With HSE, we obtain for TlCsOF2 [Cmc21] a theoretical energy band gap of 3.7 eV. Calculations on ZrHfMg2N4 [R-3m] with HSE yield a theoretical energy band gap of 2.1 eV. Calculations on OsSb2 [Pnnm] with rev-vdW-DF2 yield a volume per atom of 22 Å^3/atom. Experimentally, it has a volume of 21.24 Å³/atom (298 K, diffraction). Calculations on GaAu [Pm-3m] with r²SCAN yield a magnetic moment of 0.0 μB/atom. With r²SCAN, we obtain for BeH3N [I212121] an E_f of -0.5 eV/atom. With r2SCAN+U, we obtain for Al2NiGeO6 [R3] a volume per atom of 9 Å^3/atom. Calculations on SnFeLaSrO6 [Pc] with r2SCAN+U yield a highest magnetic moment on any atom of 4.01 μ_B, a saturation magnetisation μ_0M_s of 0.00 T and an energy of the lowest non-ferromagnetic order relative to the ferromagnetic state of -25 meV per magnetic atom. Calculations on NbTaN [P31m] with r²SCAN yield a volume per atom of 13 Å^3/atom. Calculations on KSi2N3 [Cmc21] with HSE yield a theoretical energy band gap of 5.1 eV. With a fit to the RPA's screening (on r2SCAN's bands), we obtain for CaO2 [Immm] a screening parameter of 1.46 Å⁻¹. With HSE, we obtain for Cu2Rb3Ge2Cl13 [Pmm2] a theoretical energy band gap of 0.7 eV. Calculations on wolframite TaInO4 with DD-r2SCANH with spin-orbit coupling yield a theoretical energy band gap of 6.3 eV. With r2SCAN+rVV10, we obtain for PdCs2Sb2 [Cmcm] a volumetric mass density of 5.32 g cm⁻³, a ΔE vs. competing phases of -40 meV atom⁻¹ and an atomization energy per atom of 2.94 eV/atom. Calculations on AgCaLiC4 [Cm] with r²SCAN yield a volume per atom of 14 Å^3/atom. Calculations on BaPo [F-43m] with an optimally tuned hybrid (PBE-based, with a spin-orbit correction) yield an offset of the lowest direct gap above the band gap, calculated with the optimally tuned hybrid of 0.46 eV. With HSE, we obtain for Sn16ICl8F55 [Pm] a theoretical energy band gap of 2.5 eV.